First-principles data

With LDA (VWN), we obtain for PdAg3Au2Sn2 (space group Pm, monoclinic) a near-Fermi-level density of states (DOS, window half-width ≈ 0.2 eV) of 0.302 states/eV per atom.
Calculations on PbSiCSn (space group P3m1, trigonal) with optB88-vdW (remark: doubtful: the average over energy may be far from the value at the Fermi level itself, and can even change the other way) yield a near-Fermi-level density of states (DOS, window half-width ≈ 0.2 eV) of 0.298 states/eV per atom.
Calculations on CoPd (space group Pm-3m, cubic) with AM05 yield a near-Fermi-level density of states (DOS, window half-width ≈ 0.2 eV) of 1.650 states/eV per atom, an average vF of 2.360 10⁵ m/s, a spin polarization near EF of -87.75 %, a largest local spin magnetic moment μ_spin of 1.935 μ_B and a relative energy vs. the P-6m2 polymorph of 103.7 meV per atom. Measurements on CoPd (alloy, Fm-3m) find an ordered moment of 2 μB (for Co, neutron diffuse scattering).
Calculations on Fe2Co4PbSi (space group R-3m, rhombohedral) (+1% biaxial strain in the (0001) plane, other dimensions held) with RPBE yield a near-Fermi-level density of states (DOS, window half-width ≈ 0.2 eV) of 0.672 states/eV per atom, a spin polarization near EF of -33.25 % and a largest local spin magnetic moment μ_spin of 2.795 μ_B.
With LDA, we obtain for Mn2AsP2 (space group P63/mmc) a near-Fermi-level density of states (DOS, window half-width ≈ 0.2 eV) of 0.729 states/eV per atom.
With rev-vdW-DF2, we obtain for ordered Hf0.5Ti0.5S0.5Se1.5 (space group P3m1, trigonal) (at 3 GPa) (remark: doubtful) a near-Fermi-level density of states (DOS, window half-width ≈ 0.2 eV) of 0.213 states/eV per atom.
With PW91, we obtain for Mo2CoAl (space group F-43m, cubic) (remark: doubtful) a near-Fermi-level density of states (DOS, window half-width ≈ 0.2 eV) of 0.605 states/eV per atom.
Calculations on ordered Zr0.5Ti0.5PdSi2 (space group Pm, monoclinic) with SCAN yield a near-Fermi-level density of states (DOS, window half-width ≈ 0.2 eV) of 0.275 states/eV per atom.
Calculations on MnZnO2 (space group Pmc21) with SCAN (remark: doubtful) yield a near-Fermi-level density of states (DOS, window half-width ≈ 0.2 eV) of 0.020 states/eV per atom.
With PBEsol, we obtain for PdPt3 (space group P4/mmm, tetragonal) a near-Fermi-level density of states (DOS, window half-width ≈ 0.2 eV) of 1.777 states/eV per atom, an average vF of 3.284 10⁵ m/s, a direction-averaged Drude plasma frequency of 7.843 eV, an in-plane Drude plasma frequency of 7.952 eV, a Drude plasma frequency for light polarized along c of 7.619 eV and a (ρλ)_avg over directions of 4.024 10⁻¹⁶ Ω m².
With WC, we obtain for WCrN (space group P4/nmm, tetragonal) a near-Fermi-level density of states (DOS, window half-width ≈ 0.2 eV) of 0.524 states/eV per atom.
With PW91, we obtain for TiNb3Co4 (space group P4/mmm, tetragonal) (+1% biaxial strain in the (001) plane) a near-Fermi-level density of states (DOS, window half-width ≈ 0.2 eV) of 0.949 states/eV per atom, a spin polarization near EF of 34.79 % and a largest local spin magnetic moment μ_spin of 1.318 μ_B.
With PBE, we obtain for ZrMoS8 (space group P422, tetragonal) a near-Fermi-level density of states (DOS, window half-width ≈ 0.2 eV) of 0.321 states/eV per atom.
With r2SCAN, we obtain for VHI (space group P63/mmc, hexagonal) (at 4 GPa) a near-Fermi-level density of states (DOS, window half-width ≈ 0.2 eV) of 0.870 states/eV per atom, a spin polarization near EF of 100 % and a largest local spin magnetic moment μ_spin of 2.589 μ_B.
Calculations on Sn2Pb3Si3 (space group Pm, monoclinic) with r2SCAN (remark: doubtful: it relaxed to a cell whose proportions differ from the given one's by over 8%) yield a near-Fermi-level density of states (DOS, window half-width ≈ 0.2 eV) of 0.224 states/eV per atom.
Calculations on InAlNAs (space group Pmm2) with r2SCAN yield a near-Fermi-level density of states (DOS, window half-width ≈ 0.2 eV) of 0.223 states/eV per atom and an average vF of 6.651 10⁵ m/s.
With r2SCAN, we obtain for PbSi5 (space group P3m1, trigonal) a near-Fermi-level density of states (DOS, window half-width ≈ 0.2 eV) of 0.110 states/eV per atom, a Hill-averaged shear modulus GH of 46.19 GPa, an E_VRH of 115.1 GPa, an elastic stiffness constant C11 of 138.5 GPa, an elastic stiffness constant C12 of 48.05 GPa and an elastic stiffness constant C13 of 35.39 GPa.
With AM05, we obtain for NiCu3 (space group Pmmm) (-3.6% biaxial strain in the (001) plane) a near-Fermi-level density of states (DOS, window half-width ≈ 0.2 eV) of 0.500 states/eV per atom and an average vF of 5.091 10⁵ m/s.
With PBEsol, we obtain for HfCoNiSi2 (space group I-4m2, tetragonal) (-0.8% biaxial strain in the (001) plane) a near-Fermi-level density of states (DOS, window half-width ≈ 0.2 eV) of 0.726 states/eV per atom, an E(ε) − E(0) of 1.308 meV per atom and a half-trace of the in-plane stress tensor (compression negative) of -2.259 GPa.
With rSCAN, we obtain for W4Mo3 (space group Fmm2, orthorhombic) (-2% uniaxial strain along [010]) a near-Fermi-level density of states (DOS, window half-width ≈ 0.2 eV) of 0.468 states/eV per atom, an E(ε) − E(0) of 7.877 meV per atom and a stress along the uniaxial loading direction (positive for tension) of -7.630 GPa.
Calculations on CoPt2Ni (space group Pmmm, orthorhombic) (+3% biaxial strain in the (100) plane) with revPBE yield a near-Fermi-level density of states (DOS, window half-width ≈ 0.2 eV) of 1.151 states/eV per atom, an average vF of 3.146 10⁵ m/s, a spin polarization near EF of -60.38 % and a largest local spin magnetic moment μ_spin of 1.977 μ_B.
Calculations on W4MoN5 (space group Cm) (at 4 GPa) with PBE yield a near-Fermi-level density of states (DOS, window half-width ≈ 0.2 eV) of 0.535 states/eV per atom.
With optB88-vdW, we obtain for Li2BiVO6 (space group P4/m, tetragonal) (at 6 GPa) (remark: doubtful) a near-Fermi-level density of states (DOS, window half-width ≈ 0.2 eV) of 0.245 states/eV per atom.
With PBEsol, we obtain for InBSb2 (space group R3m, rhombohedral) (at 3 GPa) a near-Fermi-level density of states (DOS, window half-width ≈ 0.2 eV) of 0.283 states/eV per atom and an average vF of 5.296 10⁵ m/s.
With SCAN, we obtain for TaNb2P3 (space group Immm, orthorhombic) a near-Fermi-level density of states (DOS, window half-width ≈ 0.2 eV) of 0.606 states/eV per atom.
Calculations on TeMoSe6 (space group P4/mmm, tetragonal) with PBE yield a near-Fermi-level density of states (DOS, window half-width ≈ 0.2 eV) of 0.718 states/eV per atom.
With PBEsol, we obtain for MnAuP (space group P-62m) a near-Fermi-level density of states (DOS, window half-width ≈ 0.2 eV) of 0.757 states/eV per atom, a spin polarization near EF of -30.22 % and a largest local spin magnetic moment μ_spin of 3.307 μ_B.
Calculations on LaMnCo (space group Imma, orthorhombic) (+3% biaxial strain in the (001) plane) with PBE yield a near-Fermi-level density of states (DOS, window half-width ≈ 0.2 eV) of 0.931 states/eV per atom, a spin polarization near EF of -18.14 %, a largest local spin magnetic moment μ_spin of 2.946 μ_B, an E(ε) − E(0) of 7.158 meV per atom and a half-trace of the in-plane stress tensor (compression negative) of 1.919 GPa.
Calculations on Nb3Mo3CuAl (space group R3, rhombohedral) with PBEsol yield a near-Fermi-level density of states (DOS, window half-width ≈ 0.2 eV) of 1.028 states/eV per atom.
Calculations on TiGeSi (space group F222, orthorhombic) (+3% uniaxial strain along [001]) with PBE yield a near-Fermi-level density of states (DOS, window half-width ≈ 0.2 eV) of 0.408 states/eV per atom and a stress along the uniaxial loading direction (positive for tension) of 8.942 GPa.
Calculations on ordered FeSe0.5Te0.5 (space group P-6m2, hexagonal) (+3% uniaxial strain along [1-100]) with r2SCAN yield a near-Fermi-level density of states (DOS, window half-width ≈ 0.2 eV) of 0.796 states/eV per atom, a spin polarization near EF of -44.47 % and a largest local spin magnetic moment μ_spin of 2.464 μ_B.
Calculations on CsCl-type RuSi (space group Pm-3m, cubic) with r2SCAN yield a near-Fermi-level density of states (DOS, window half-width ≈ 0.2 eV) of 0.110 states/eV per atom, a Hill-averaged shear modulus GH of 118.2 GPa, an E_VRH of 311.1 GPa, an elastic stiffness constant C11 of 545.3 GPa, an elastic stiffness constant C12 of 151.2 GPa and an elastic stiffness constant C44 of 82.80 GPa.